DFT results

Within EAM (force field), Au2Ag3 [R-3m] is found to have a lowest q = 0 optical phonon frequency ν_opt (minus sign if imaginary) of 32.21 cm^-1.

CsGaPH [P3m1] was studied in DFT-LDA, where its formation energy per atom equals -0.50 eV per atom.

Within PET-OMat-S (machine-learned potential), LaYS2 [R3m] is found to have a volume per atom of 23.6 Å³/atom.

Within non-SCC DFTB (tight binding), c-BN (-2.4% uniaxial strain along [001]) is found to have an E_strained − E_unstrained of 7.270 meV atom⁻¹ and a stress along the uniaxial loading direction (positive for tension) of -15.38 GPa.

Within DFT (r2SCAN), Be4S3O [P-43m] is found to have a formation energy per atom of -1.48 eV per atom.

Within DFT-LDA, Sr5MgS6 [C2/m] is found to have a calculated Eg^dir of 2.812 eV.

LiSn2I5 [C2] (+1% uniaxial strain along [100]) was studied in DFT (PBEsol), where its lowest q = 0 optical phonon frequency ν_opt (minus sign if imaginary) equals 26.48 cm^-1, its orientationally averaged electronic relative permittivity εr,∞ equals 8.223 and its long-wavelength index of refraction (isotropic average) equals 2.868.

Within DFT (r2SCAN), W2Ru5Ir [Amm2] is found to have a volume per atom of 14.1 Å³/atom.

BaLa2HfO6 [R3] was studied in DFT (r2SCAN), where its orientationally averaged electronic relative permittivity εr,∞ equals 4.053, its long-wavelength index of refraction (isotropic average) equals 2.013 and its double refraction (ne − no) equals -0.064.

Within r²SCAN+D3(BJ), ordered Hf0.5Zr0.5SeTe [C2/m] is found to have a formation energy per atom of -1.28 eV per atom.

Within rVV10, Zr2S3Te [P3m1] (-1% biaxial strain in the (0001) plane) is found to have a density of states within about 0.2 eV of the Fermi energy of 0.271 states/eV per atom, an E_strained − E_unstrained of 1.763 meV atom⁻¹ and an avg. in-plane stress (+ = tension) of -1.177 GPa.

ordered Ba0.5Sr0.5SnSe3 [Amm2] was studied in MACE-MPA-0 (machine-learned potential), where its volume per atom equals 27.6 Å³/atom.

Within DFT-LDA, Bi3SbSe2Te4 [R3m] (remark: doubtful: it includes the strain energy of another functional's geometry) is found to have a formation energy per atom of -0.21 eV per atom.

Within DFT (r2SCAN), ordered CdS0.25Se0.75 [Pmmm] is found to have a volume per atom of 22.3 Å³/atom.

Ta3Ru [P4/mmm] was studied in PET-OMAD-S (machine-learned potential), where its GH equals 77.02 GPa, its aggregate Young's modulus Y (VRH) equals 206.5 GPa, its C11 equals 308.9 GPa, its C12 equals 195.8 GPa, its C13 equals 152.0 GPa and its C33 equals 326.2 GPa.

Within SCAN, Li3Tl [Fm-3m] (at 1.5 GPa) is found to have a volume per atom of 16.9 Å³/atom. Measurements on Li3Tl (Fm-3m) at ambient pressure find a volume of 18.55 Å³/atom (diffraction).

WMnNiAl [F-43m] (+1.5% shear strain between [001] and [110]) was studied in PET-OMat-S (machine-learned potential), where its E_strained − E_unstrained equals 0.930 meV atom⁻¹ and its shear stress equals 1.549 GPa.

Cs2PoBrCl5 [I4mm] was studied in r²SCAN+D3(BJ)-ATM, where its low-frequency dielectric constant equals 6.5.

Within DFT (r2SCAN), AuCu4In [F-43m] is found to have a density of states within about 0.2 eV of the Fermi energy of 0.367 states/eV per atom.

W2VB4 [Immm] was studied in PET-OMAD-S (machine-learned potential), where its lowest q = 0 optical phonon frequency ν_opt (minus sign if imaginary) equals 141.9 cm^-1.

SrAg3Ga [I4mm] was studied in DFT (r2SCAN), where its K0 equals 62 GPa.

ZnMnSn [P4/nmm] (on the lattice of MgMnSn) was studied in hybrid DFT (HSE06), where its net magnetic moment μ equals 1.38 μ_B/atom.

Pd3Cu5 [Cmmm] (+0.8% uniaxial strain along [001]) was studied in DFT (PBEsol), where its E_strained − E_unstrained equals 0.149 meV atom⁻¹ and its stress along the uniaxial loading direction (positive for tension) equals 0.704 GPa.

Within r²SCAN+SOC, TiLiB [Cmcm] is found to have a density of states within about 0.2 eV of the Fermi energy of 0.569 states/eV per atom.

HfVW2 [Cmmm] was studied in DFT (r2SCAN), where its ρ_calc equals 15.18 g/cm³, its ⟨dNN⟩ equals 2.636 Å, its unit cell dimension a equals 3.189 Å, its lattice parameter b equals 4.639 Å, its c-axis length equals 8.833 Å and its average Hf-site bond length (14 nearest neighbors) equals 3.033 Å.

Within r²SCAN+D3(BJ), CuSeO3 [P-1] (at 8 GPa) (remark: not the ground state; doubtful) is found to have a maximum distance from O to its first-shell neighbors of 2.071 Å.

Within LDA (VWN), MoNiCu [P-6m2] is found to have a density of states within about 0.2 eV of the Fermi energy of 0.383 states/eV per atom and a ⟨vF⟩ of 4.665 10⁵ m/s.

VTl2F4 [I4/mmm] (+2.4% biaxial strain in the (001) plane, other dimensions held) was studied in hybrid DFT (HSE06), where its calculated band gap equals 1.40 eV.

CuPO2 [I-42d] was studied in MACE-MPA-0 (machine-learned potential), where its formation energy per atom equals -0.41 eV per atom.

Within DFT (r2SCAN), Al2Ir [Pmmm] is found to have a volume per atom of 14.2 Å³/atom.

Within HISS+SOC, K2Bi2O2SSe [P4mm] is found to have a calculated Eg^dir of 1.793 eV.

Within WC, Ba2HfMnO6 [Fm-3m] (remark: not the ground state) is found to have a largest local magnetic moment (spin contribution) of 2.594 μ_B.